| Formula | Symmetry | System | Theory | Remark | Result | measured |
|---|---|---|---|---|---|---|
| BeCu2Se4Si | I-4 | - | HSE | - | net magnetization 0.00 μB/atom | - |
| Ba3NTe | Pm-3m | (2 1 1) surface plane | r²SCAN | - | WF 2.33 eV | - |
| NaPrTe2 | Fd-3m | (1 0 0) surface plane | band alignment in G0W0 (on r2SCAN's bands) | 4f levels left out | ionization energy (G0W0) 5.85 eV; one-shot GW electron affinity at the most stable facet 3.58 eV | - |
| AlF3 | P-1 | - | HSE | - | calculated band-gap energy 8.91 eV | AlF3 (R-3c): band gap = 11.0 eV (approximate value) |
| ordered BeTe0.25Se0.75 | Pmn21 | - | r2SCAN+rVV10 | - | bulk modulus K 75 GPa | - |
| RuSSe | P213 | (1 0 0) surface plane | r²SCAN | - | γ_surf 1.13 J/m² | - |
| cubic perovskite GeO3Sr | - | (1 0 0) surface plane | r²SCAN | may be polar | γ_surf 1.28 J/m² | - |
| Cs12F16HfSiTe2 | P-3m1 | - | G0W0 from r2SCAN | - | calculated G₀W₀ quasiparticle band gap 4.87 eV | - |
| B2S4W | P3m1 | - | r2SCAN+rVV10 | - | heat of formation -0.66 eV/atom | - |
| C-type O3Sc2 | - | - | r²SCAN | - | V/N 11.9 Å^3/atom | volume = 11.80 Å³/atom (diffraction) |
| F5KMn2 | Cmmm | - | r2SCAN+U | - | bulk modulus K 67 GPa | - |
| N17Ti16 | I4/m | - | r2SCAN+rVV10 | - | bulk modulus K 288 GPa | - |
| N4WZn3 | Pbca | - | r²SCAN | - | bulk modulus K 159 GPa | - |
| Ga2Si2Th | P63/mmc | - | r²SCAN | - | mass density 6.36 g/cm^3; cohesion energy 4.53 eV/atom; D(EF) 0.075 per eV per atom | - |
| AlNOZn | Pca21 | - | HSE | - | calculated band-gap energy 3.67 eV | - |
| B6FeY2 | Pbam | - | r²SCAN | - | G 181 GPa; Young's modulus E 415 GPa | - |
| B2HfO6Sr | R-3c | (10-14) surface plane | band alignment in G0W0 (on r2SCAN's bands) | - | IP (G0W0, most stable surface) 9.47 eV; one-shot GW electron affinity at the most stable facet 1.22 eV | - |
| ordered Ga0.5Al0.5N | P-4m2 | - | the study of doping limits (r2SCAN, against HSE06's band edges) | - | p-type Fermi level limit above Ev 0.08 eV; CBM energy minus n-type Fermi-level pinning energy -0.98 eV | - |
| Ni10Zn8PbTe2 | I4/mmm | - | r²SCAN | - | heat of formation -0.20 eV/atom | - |
| NbS3Ta | Cmc21 | - | r²SCAN | - | mass density 6.67 g/cm^3; cohesion energy 5.91 eV/atom; D(EF) 0.106 per eV per atom | - |
| orthorhombic AgAlO2 | - | - | r²SCAN | - | heat of formation -2.11 eV/atom | - |
| Au3NTi2 | P-3m1 | - | r²SCAN | - | heat of formation -0.86 eV/atom | - |
| HoScOs4 | P63mc | - | r²SCAN | - | mass density 15.71 g/cm^3; energy relative to competing phases 9 meV/atom; D(EF) 0.95 per eV per atom | - |
| Hf2Li2Mg27O40Zn8 | P1 | - | r²SCAN | - | mass density 4.81 g/cm^3; energy relative to competing phases 94 meV/atom; cohesion energy 5.01 eV/atom | - |
| MnPt6U | P4/mmm | (2 0 1) surface plane | RPBE | - | ΔE_H (RPBE) -0.39 eV; ΔE_S (RPBE) -1.27 eV; RPBE adsorption energy difference E_ads(H) − E_ads(S) 0.88 eV | - |
| Li2P2Se6 | C2/m | (11-2) surface | r2SCAN+rVV10 | perhaps lowered by a distortion | γ_surf 0.25 J/m² | - |
| GeO32Ti12W2 | C2 | - | r2SCAN+rVV10 | - | V/N 11.4 Å^3/atom | - |
| NaLiGa2Te4 | I-4 | - | HSE | - | calculated minimum direct band gap 2.49 eV; calculated Eg^SOC 2.23 eV | - |
| CaS24Sc22Se24Tc | P1 | - | r²SCAN | the magnetic order is undecided | maximum on-site magnetic moment 1.96 μ_B; saturation magnetization 0.02 T; energy advantage of parallel spin alignment over the best alternative arrangement -0.8 meV per magnetic atom | - |
| Ag2AsRbS4 | P3121 | - | r2SCAN+rVV10 | - | mass density 4.27 g/cm^3; energy relative to competing phases -8 meV/atom; cohesion energy 3.28 eV/atom | - |
| H4KY | R-3m | - | HSE | - | calculated minimum direct band gap 2.50 eV; calculated Eg^SOC 1.26 eV | - |
| Rh2Hg5As4 | P4/mnc | - | HSE | - | calculated band-gap energy 0.00 eV | - |